ZnTiGeO5 in C2/c | HSE06 | volume 12.1 Å³ per atom
MgTi2TaO6 in R3, +1.6% biaxial strain in the (0001) plane | r2SCAN | volume 10.8 Å³ per atom
Ba2Nb5O9 in P4/mmm, +0.75% (100) biaxial strain | PBEsol | volume 13.3 Å³ per atom [experimental value: unstrained Ba2Nb5O9 (P4/mmm): volume 13.29 Å³/atom (diffraction)]
Ni2InSn3 in P-4m2 | PET-OMat-S (machine-learned potential) | volume 20.4 Å³ per atom
Ti12CO3N2 in Cmm2, 5 GPa | MACE-MPA-0 (machine-learned potential) | volume 12.1 Å³ per atom
LiAlO2 in R3m | MACE-MPA-0 (machine-learned potential) | volume 10.5 Å³ per atom [experimental value: LiAlO2 (P41212): volume 10.52 Å³/atom (diffraction)]
AuS in P21/c | PBEsol | volume 19.8 Å³ per atom
Pb4Sn2S3Se3 in Cm, -0.5% biaxial strain in the (100) plane | PET-OMAD-S (machine-learned potential) | volume 26.3 Å³ per atom
Zr6CN4O in C2, -1.5% (001) biaxial strain | HSE06 | volume 11.9 Å³ per atom
Cu8Co in I4/mmm | GAM | volume 12.5 Å³ per atom
LiRuO3 in R-3m | r2SCAN | volume 12.0 Å³ per atom
SrMn2Al9 in P6/mmm | PBEsol | volume 17.8 Å³ per atom
USn in P4/mmm | OFR2 (remark: doubtful: it relaxed to a cell whose proportions differ from the given one's by over 8%) | volume 24.3 Å³ per atom
Mn3FePt2Ni6 in Pmm2 | MACE-MPA-0 (machine-learned potential) | volume 12.5 Å³ per atom
AgAuZnGeTe4 in I-4 | PET-OMAD-S (machine-learned potential) | volume 29.8 Å³ per atom
CdZnS2 in P3m1 | PET-OMAD-S+D3(BJ) (machine-learned potential) | volume 21.3 Å³ per atom